First-principles data

NbAg (Pmma), using the MoAg cell parameters; DFT (PBE); electronic density of states near the Fermi level (within about 0.2 eV): 0.579 states/eV per atom; avg. Fermi velocity v_F: 4.786 10⁵ m/s
GaB3N3As (Pmm2); PBE+D3(BJ) (remark: doubtful: the k-mesh, or the interpolation on it, may be too coarse); electronic density of states near the Fermi level (within about 0.2 eV): 0.048 states/eV per atom
ordered PbTe0.75S0.25 (Cmmm); PET-OMAD-S (machine-learned potential); formation enthalpy: -0.22 eV/atom
PbGeSi2O8 (Pm); PET-OMAD-S+D3(BJ) (machine-learned potential); mean atomic volume: 9.5 Å3/atom
TaW4GeSi9 (I4mm), ε_biax = +1% in the (001) plane, all other strains zero; DFT (PBE); electronic density of states near the Fermi level (within about 0.4 eV): 0.203 states/eV per atom; strain energy: 4.204 meV per atom; mean in-plane stress (negative in compression): 4.725 GPa
Co3Ni (Pm-3m); r2SCAN meta-GGA; electronic density of states near the Fermi level (within about 0.2 eV): 0.768 states/eV per atom; avg. Fermi velocity v_F: 3.665 10⁵ m/s; spin polarization near E_F: -68.91 %; max. atomic spin moment m_s: 1.907 Bohr magnetons
Ta2Mo3C5 (P-6m2); SevenNet-l3i5 (machine-learned potential); compression modulus: 287 GPa
AlBNP (Cm); TPSS; electronic density of states near the Fermi level (within about 0.2 eV): 0.075 states/eV per atom
CaCl2-type CaBr2 (Pnnm), -2.4% biaxial strain in the (100) plane; vdW-DF-cx; mean atomic volume: 31.5 Å3/atom; vs experiment: unstrained CaBr2 (Pnnm): volume = 32.74 Å³/atom (diffraction)
SnWTe4 (P-6m2), ε_biax = +1.5% in the (0001) plane; rev-vdW-DF2; strain perpendicular to the (0001) plane: -0.542 %
Fe5Rh4Cu (P4/m); SCAN; electronic density of states near the Fermi level (within about 0.2 eV): 0.784 states/eV per atom; spin polarization near E_F: -72.03 %; max. atomic spin moment m_s: 3.373 Bohr magnetons
SnSi11 (Cm), ε_biax = +1.5% in the (001) plane; SevenNet-l3i5 (machine-learned potential); strain energy: 3.972 meV per atom; mean in-plane stress (negative in compression): 1.956 GPa
Sn2HgSeTe2 (P3m1); HSE06 hybrid DFT; calculated band gap: 0.00 eV
TiO2 (P42/nmc), using the ZrO2 cell parameters; PW91; calculated lowest direct bandgap: 2.106 eV; vs experiment: unstrained TiO2 (anatase, I41/amd): smallest direct gap = 3.98 eV (experiment quoted from earlier work)
PbO (Cmce), using the SnO cell parameters; r2SCAN+rVV10; mean nearest-neighbour distance: 2.253 angstrom; Pb-site bond length averaged over the 4 nearest neighbours: 2.335 angstrom
Sn3GeO8 (R-3); HSEsol; calculated lowest direct bandgap: 2.515 eV
In2Ga2Al3P7 (I-4m2); DFT (PBE); calculated lowest direct bandgap: 1.645 eV
KIn2CP (P4mm), ε_biax = -0.75% in the (110) plane; MACE-MPA-0 (machine-learned potential); strain energy: 0.577 meV per atom; mean in-plane stress (negative in compression): -0.444 GPa
Zr4N4SO (Cm); SCAN; hole effective mass m_h* harmonically averaged over directions: 0.783 m_0
NaCrO2 (C2/m), ε_biax = -3% in the (001) plane; MACE-MPA-0 (machine-learned potential) (remark: doubtful); strain energy: 20.54 meV per atom; mean in-plane stress (negative in compression): -10.77 GPa
InGa6Sb7 (R3m), -2% strain applied along the [11-20] axis; PET-OMAD-S (machine-learned potential); strain energy: 2.436 meV per atom; σ_uniaxial (tensile > 0): -1.337 GPa
Fe2Co3Cu3 (P4mm), ε_biax = +3.6% in the (001) plane; PBE+D2; net spin moment: 1.29 μB per atom
MgSnGe2N4 (Cm), at 5 GPa; r2SCAN meta-GGA; conduction-band effective mass: 0.61 m_0
Sn2Ge5Pb (R3m); DFT (PBEsol); mean atomic volume: 27.8 Å3/atom
AuNi3Sn4 (Pmma), on the lattice of AuCu3Sn4; r2SCAN+rVV10; electronic density of states near the Fermi level (within about 0.4 eV): 0.506 states/eV per atom
ordered PtSi0.25Ge0.75 (Pm); PET-OMat-S (machine-learned potential); minimum optical phonon frequency ω_min at the Γ point (imaginary modes negative): 13.80 cm^-1
CuS (F-43m); DFT (PBE); electronic density of states near the Fermi level (within about 0.2 eV): 0.863 states/eV per atom; avg. Fermi velocity v_F: 4.697 10⁵ m/s; Hill shear modulus: 17.04 GPa; E_VRH: 47.83 GPa; elastic tensor component C11: 95.05 GPa; elastic tensor component C12: 76.48 GPa
CdSnS2 (P-6m2); rev-vdW-DF2; unit cell dimension a: 4.109 angstrom; lattice constant c: 16.92 angstrom; ρ_calc: 3.965 g/cm^3; mean nearest-neighbour distance: 2.566 angstrom
Pb3S2Te (Cmcm); RPBE; calculated band gap: 0.00 eV
Ca3CdO4 (Cmmm), -1% uniaxial strain along [100]; DFT (PBEsol); minimum optical phonon frequency ω_min at the Γ point (imaginary modes negative): 112.5 cm^-1; mean high-frequency relative permittivity: 4.288; directionally averaged long-wavelength refractive index: 2.071
LaLuGeI2, 2D sheet, isotropic in-plane strain of -1.2%; DFT (PBEsol) (remark: doubtful); ionization energy: 4.48 eV
Hf3NbC4 (R-3m); PW91; electronic density of states near the Fermi level (within about 0.2 eV): 0.249 states/eV per atom